Computed values

compound	symmetry	system	theory	remark	volume per atom [Å^3/atom]	observed
Sr2TiRuO6	I4/m	-	SevenNet-0 (machine-learned potential)	-	12	-
magnesium zirconium trioxide	I4/mcm, tetragonal	-	rVV10	-	13	-
TaWRu2Co2	Imm2, orthorhombic	-	DFT (PBEsol)	-	13	-
AlCu	R-3m, rhombohedral	-1.2% uniaxial strain along [0001]	PET-OMat-S (machine-learned potential)	-	13	unstrained AlCu (C2/m): volume 14.03 Å³/atom (diffraction)
cadmium germanium nitride	P3m1, trigonal	+3% biaxial strain in the (10-10) plane	DFT (PBEsol)	-	14	-
GeSiO4	I-4, tetragonal	-	PET-MAD-S 1.6 (machine-learned potential)	-	15	-
MgZn2O3	P3m1, trigonal	-	PET-MAD-S 1.6 (machine-learned potential)	-	12	-
SnGe2N4	R3m	-	DFT (PBE)	-	11	-
AlBAsSb	R3m	-	PET-OMat-S (machine-learned potential)	doubtful: it relaxed to a cell whose proportions differ from the given one's by over 8%	21	-
InGaB2N4	Pm	-	MACE-MPA-0 (machine-learned potential)	-	11	-
MnNb2O7	Cm, monoclinic	-	PBE+U	-	14	-
hafnium titanate	Cm, monoclinic	-	PET-OMat-S (machine-learned potential)	-	14	-